PtEr (space group #62) was studied in PBEsol, where its mean density of states in a window of roughly ±0.2 eV centred on EF equals 3.572 states/eV per atom, its spin polarization P close to the Fermi level equals -88.31 % and its maximum local spin moment equals 2.592 μB. Measurements on it find an ordered moment of 8.1 μB (polycrystal, for Er, 4.2 K, neutron diffraction).

Within r²SCAN+D3(BJ)+SOC, VNbTa2S10 (space group #6) is found to have a cell volume per atom of 26.9 Å3/atom.

Within r²SCAN, RuFe2CrTa2 (space group #12) (remark: doubtful: the cell and its end members may not have kept one structure) is found to have an energy of mixing ΔE_mix (reference states: Ta2CrFe3 and Ta2CrRu3, both in space group R-3m) of -18.75 meV atom⁻¹.

Within vdW-DF-C09, the (11-20) facet of AlGaBa (space group #187) (17.7 Å thin film) is found to have a mean density of states in a window of roughly ±0.2 eV centred on EF of 0.681 states/eV per atom.

Within PBEsol, As substituting for Si (next to 4 Ni) in VNiSi (space group P3m1) (1 in 12) is found to have an energy of substitution of 0.63 eV.

Within HSE06, the Tl_In defect in InMgF5 (space group #15) (1/4 substitution) is found to have an a-axis length of 8.734 Å, a b of 6.412 Å, a c lattice constant of 7.372 Å, an average bond length at the dopant site (7 nearest neighbors) of 2.244 Å and an atomic volume change ΔΩ/Ω0 of 1.427 %.

AuYO2 (space group #194) was studied in HSE06@PBE, where its computed maximum gap around the Fermi energy equals 3.484 eV and its computed energy gap between occupied and unoccupied states equals 3.484 eV.

The Sc_Zn defect in sphalerite ZnTe (1/16 substitution) was studied in PBEsol (remark: doubtful: the moment doesn't fit the electron count, so bands are partly filled on this k-mesh), where its total magnetic moment per cell equals 0.750 μB and its maximum local spin moment equals 0.413 μB.

A neutral Br vacancy in Cs2NaFeBr6 (space group I4/mmm) (30-atom cell) was studied in DD-RSH-CAM (remark: not the ground state; doubtful), where its computed maximum gap around the Fermi energy equals 3.132 eV.

Within HISS, the (010) surface of Mo2N3 (space group Cm) (17.1 Å film) is found to have a conduction band minimum below the vacuum level of 4.14 eV.

Within r²SCAN, the Rb_Ba defect (6-fold site) in Mg2Ba3As4 (space group #12) (1/12 substitution) is found to have a computed energy gap between occupied and unoccupied states of 0.000 eV.

B substituting for C (next to 1 Si and 3 Ti) in WTiSi3C5 (space group P3m1) (1 in 20) was studied in HSE06 (remark: doubtful: the cells may differ in a second way, such as a distortion that only some of them made, so their differences needn't come from the stated change), where its mean density of states in a window of roughly ±0.4 eV centred on EF equals 0.123 states/eV per atom.

The (1 1 0) facet of CuPt2Ti (space group #123) (11.4 Å thin film) was studied in TM, where its WF equals 4.81 eV.

The neutral V_Ni defect (site 3 of 3) in Ni3Ca2P4 (space group #115) (pure-element reservoirs, 36-atom supercell) was studied in BLYP (remark: doubtful: it includes the strain energy of another functional's geometry), where its formation enthalpy equals 0.90 eV.

The neutral H_i defect in Co6FeGe (space group #187) (24-atom host supercell) was studied in PBEsol+DMFT, where its max. long-lived d moment (PM state) equals 1.810 μB and its max. d-shell μ_inst equals 2.411 μB.

tetragonal Heusler Rh2MnSb was studied in HSE06, where its mean density of states in a window of roughly ±0.2 eV centred on EF equals 0.245 states/eV per atom, its spin polarization P close to the Fermi level equals 10.93 % and its maximum local spin moment equals 4.290 μB.

Within SevenNet-l3i5 (machine-learned potential), the (1 0 0) facet of USbS (space group #129) (6.0 Å thin film) is found to have a specific surface energy of 0.75 J m-2.

A neutral Sn vacancy in SrAg6Sn2 (space group P4/mmm) (36-atom cell) was studied in r²SCAN, where its mean outward NN displacement Δr around the defect equals -0.110 Å and its maximum host-atom displacement equals 0.222 Å.

The As_S defect in NiRb2S2 (space group #71) (dopant: As, 25%) was studied in HSE06, where its computed maximum gap around the Fermi energy equals 0.744 eV, its computed energy gap between occupied and unoccupied states equals 0.744 eV, its total magnetic moment per cell equals 1 μB and its maximum local spin moment equals 0.264 μB.

Within LDA, Al5NiCoTi (space group #107) (remark: doubtful: it includes the strain energy of another functional's geometry) is found to have an energy of mixing ΔE_mix (reference states: TiNi2Al5 and TiCo2Al5, both in space group I4/mmm) of -0.876 meV atom⁻¹.

Within rVV10, a nanosheet of ordered InSe0.75S0.25 (space group #6) (2 layers thick) is found to have a computed band-gap energy of 0.76 eV.

Within PBEsol+DMFT, layered perovskite RuSr2O4 is found to have a max. long-lived d moment (PM state) of 0.829 μB and a max. d-shell μ_inst of 1.730 μB.

Within mBEEF, the Sn_Mg defect in double perovskite La2MgGeO6 (1/4 substitution) (remark: doubtful: it includes the strain energy of another functional's geometry) is found to have an energy of substitution of 6.63 eV.

Within r²SCAN, PbCl2-type EuCl2 is found to have a maximum local spin moment of 6.931 μB.

The neutral V_Fe defect in Fe2Nb2Y (space group #139) (25-atom host supercell) was studied in PBEsol+DMFT, where its max. long-lived d moment (PM state) equals 2.303 μB and its max. d-shell μ_inst equals 2.650 μB.

The (10-10) surface of VAu3 (space group P63/mmc) (9.9 Å film) was studied in PBEsol (remark: not the ground state), where its magnetization M equals 0.65 μB/atom.

Within optB86b-vdW, AlGaAu2Ba (space group #129) is found to have a mean density of states in a window of roughly ±0.2 eV centred on EF of 0.588 states/eV per atom.

The neutral V_Cr defect in Ir5CrMo2 (space group #38) (32-atom host supercell) was studied in r²SCAN, where its mean outward NN displacement Δr around the defect equals 0.003 Å and its maximum host-atom displacement equals 0.082 Å.

The (11-20) facet of Si4C (space group #166) (5.2 Å thin film) was studied in r²SCAN, where its specific surface energy equals 1.11 J m-2.

SnCa6SiNF (space group #216) was studied in LDA, where its bulk modulus B0 equals 58 GPa.

W2B2C (space group Imm2) was studied in vdW-DF2 (remark: doubtful: it includes the strain energy of another functional's geometry), where its energy of mixing ΔE_mix (reference states: W2B3 and W2C3, both in space group Imm2) equals 302.6 meV atom⁻¹.

Within PBEsol, the (0 1 0) facet of ordered Cd0.2Hg0.4Zn0.4Se (space group #44) (8.3 Å thin film) is found to have a conduction band minimum below the vacuum level of 4.51 eV.